DFT results

Compound & Space group & Case & observed & Functional & Remark & Result \\
\hline
InSnF5 & Immm & +0.75% biaxial strain in the (001) plane & - & PBEsol & - & lowest optical phonon frequency at Γ (imaginary shown as negative) 26.50 1/cm; mean electronic dielectric constant ε∞ 2.810; directionally averaged long-wavelength refractive index 1.676 \\
CdSe & P4_2/mnm & +2.4% shear strain between [110] and [001] & unstrained CdSe (α, P63mc): band gap 1.74 eV (298 K) & HSE06 & - & computed Eg (direct) 1.612 eV; strain energy per atom 0.686 meV atom⁻¹; shear stress 0.301 GPa \\
PbSi3CGe3 & Amm2 & +0.75% biaxial strain in the (010) plane & - & HSE12s & - & computed VBM–CBM gap 0.0 eV \\
TiNbRh4Al2 & Pmm2 & on the lattice of TiNbCo4Al2 & - & LDA & doubtful: the average over energy may be far from the value at the Fermi level itself, and can even change the other way & electronic density of states near the Fermi level (within about 0.2 eV) 0.646 states/eV per atom \\
RbK3In4Pb2Sn2 & I4mm & - & - & r2SCAN+rVV10 & doubtful & electronic density of states near the Fermi level (within about 0.4 eV) 0.215 states/eV per atom \\
Eu2BiSb2 & Immm & - & - & r²SCAN & - & enthalpy of formation -1.0 eV atom⁻¹ \\
Li4HgN2 & R-3m & - & - & TM & - & electron effective mass 0.51 m_0 \\
CdZnS2 & Cm & - & - & HSE06 & - & computed VBM–CBM gap 2.5 eV \\
NaC2O2 & C2/m & - & - & GW (G0W0@PBEsol) & - & computed VBM–CBM gap 5.0 eV \\
SnPb3F4Br4 & Cm & +1.6% uniaxial strain along [010] & - & evGW0@r2SCAN & - & computed VBM–CBM gap 3.9 eV \\
CuCd2Zn3O6 & R3 & - & - & PET-OMat-S (machine-learned potential) & - & bulk modulus B0 106 GPa \\
Sr2OIBr & Ima2 & - & - & WC & - & cell volume per atom 29 A^3/atom \\
Cd3Zn2Se2Te3 & Imm2 & - & - & TASK & - & computed VBM–CBM gap 1.9 eV \\
Hf4C2SiSn & P-6m2 & - & - & PBEsol & - & electronic density of states near the Fermi level (within about 0.2 eV) 0.304 states/eV per atom; shear modulus (VRH average) 103.6 GPa; Young's modulus E in the Hill approximation 255.7 GPa; stiffness matrix element C11 282.4 GPa; stiffness matrix element C12 77.33 GPa; stiffness matrix element C13 110.3 GPa \\
SrInGeH & P3m1 & - & - & r²SCAN & - & hole conductivity effective mass (directional harmonic mean) 0.181 m_0 \\
Cs2Au2ZnHgTe4 & C222 & - & - & WC & - & hole conductivity effective mass (directional harmonic mean) 0.573 m_0 \\
Ca3PBr3 & Pm-3m & -1.5% uniaxial strain along [001], other dimensions held & - & WC & - & strain energy per atom 1.979 meV atom⁻¹; uniaxial stress (+ tensile, − compressive) -1.573 GPa \\
W2GaP & P4mm & - & - & HSE06 & - & stiffness matrix element C13 118.7 GPa; stiffness matrix element C33 235.1 GPa; stiffness matrix element C44 175.4 GPa; VRH Poisson's ratio 0.183; longitudinal sound velocity vl (polycrystalline) 5.373 km/s; transverse acoustic velocity vT in polycrystalline form 3.346 km/s \\
ZrTiAu & Imma & - & - & HISS & - & computed VBM–CBM gap 0.0 eV \\
SrLa2S2H4 & I4/mmm & - & - & HSE06 & - & lowest optical phonon frequency at Γ (imaginary shown as negative) 75.24 1/cm \\
MgCd2Se3 & P63mc & - & - & ωB97X & - & computed VBM–CBM gap 6.2 eV \\
SrCaAuAs & F-43m & - & - & PBEsol & - & computed VBM–CBM gap 0.3 eV \\
MgZnO2 & P4/nmm & -1.5% uniaxial strain along [100] & - & PBEsol & - & lowest optical phonon frequency at Γ (imaginary shown as negative) 119.4 1/cm; isotropic average of the lattice thermal conductivity tensor at 300 K 14.58 W/(m·K); lattice thermal conductivity perpendicular to the c axis at 300 K 16.28 W/(m·K); κph ∥ c at 300 K 11.18 W/(m·K); isotropic average of the lattice thermal conductivity tensor at 300 K in the absence of isotopic disorder 14.87 W/(m·K) \\
B3 MgTe & - & +2% uniaxial strain along [110] & unstrained MgTe (F-43m): band gap 3.6 eV & HSE06 & - & computed Eg (direct) 3.174 eV \\